compound & symmetry & case & functional & remark & total magnetic moment per atom [Bohr magnetons per atom] & expt. \\
\hline
CsMnBiCl6 & P312 & - & LDA & - & 0.56 & - \\
CoRh & P4/nmm & - & LDA & - & 0.75 & - \\
Nd$_{2}$FeCoO$_{6}$ & P4/mmm & under 15 GPa pressure & GGA-PBEsol & - & 0.94 & - \\
CrAu$_{3}$ & Pm-3m & up-up-down magnetic order & r²SCAN & - & 0.37 & - \\
Rb$_{2}$PuO$_{2}$Cl$_{4}$ & C2/m & - & r2SCANh & - & 0.22 & - \\
Ta$_{2}$RuCo & P4/mmm & under 8 GPa pressure & SCAN & - & 0.00 & - \\
Ru$_{4}$IrRhSi$_{2}$ & P-4m2 & lattice fixed to that of Fe$_{4}$IrRhSi$_{2}$ & GGA-PBEsol & - & 0.35 & - \\
Fe$_{2}$CoNi & P4/mmm & -4.5% (110) biaxial strain, out-of-plane dimension fixed & LDA & - & 1.90 & - \\
Ca$_{3}$MnBi$_{2}$O$_{9}$ & P-3m1 & - & GGA-PBEsol & - & 0.21 & - \\
Fe$_{3}$Pt$_{2}$Pd$_{5}$ & P4/mmm & - & LDA & doubtful & 0.32 & - \\
Pt3Ni & P4/mmm & +1.6% uniaxial strain along [001], other dimensions held & WC & - & 0.36 & - \\
L21 MnFe$_{2}$Si & - & (001)-plane biaxial strain: +3% & HSE & - & 1.95 & unstrained MnFe2Si (Fm-3m): saturation moment per atom 0.4625 μB (2 K, spontaneous magnetization) \\
Ti$_{3}$RuCoCu & I4/mmm & I4/mmm ordering, 100% unlike pairs & rev-vdW-DF2 & - & 0.08 & - \\
TiNb$_{3}$S$_{4}$Se$_{4}$ & P3m1 & - & r2SCAN+D3(BJ)-ATM & - & 0.21 & - \\
ZnMn$_{2}$TiO$_{6}$ & R3 & (0001)-plane biaxial strain: +1.5% & r2SCAN+rVV10 & - & 0.20 & - \\
Co3AsO8 & R-3m & - & r²SCAN & - & 0.17 & - \\
CoNi2 & Cmcm & - & LDA (VWN) & - & 0.97 & - \\
Mn$_{2}$Pd$_{3}$Ag$_{4}$Au$_{2}$ & C2/m & AFM stacking of FM (001) layers & GGA-PBEsol & - & 0.00 & - \\
Ba$_{6}$Ni$_{5}$O$_{15}$ & R32 & (10-10)-plane biaxial strain: +2% & r²SCAN & - & 0.08 & - \\
Co$_{2}$RuSi$_{2}$ & R3m & lattice fixed to that of Co$_{2}$NiSi$_{2}$ & r²SCAN & - & 0.30 & - \\
Hf3NbCu4 & P4/mmm & - & r²SCAN & doubtful & 0.20 & - \\
Mn$_{6}$ZnSn & Pm & - & GGA-PBEsol & - & 0.02 & - \\
Mn$_{4}$FePtPd$_{4}$ & P4mm & - & PBEsol+SOC & not the ground state & 2.06 & - \\
MnNi$_{7}$ & Im-3m & lattice fixed to that of MnFe$_{7}$ & HSE & - & 1.45 & - \\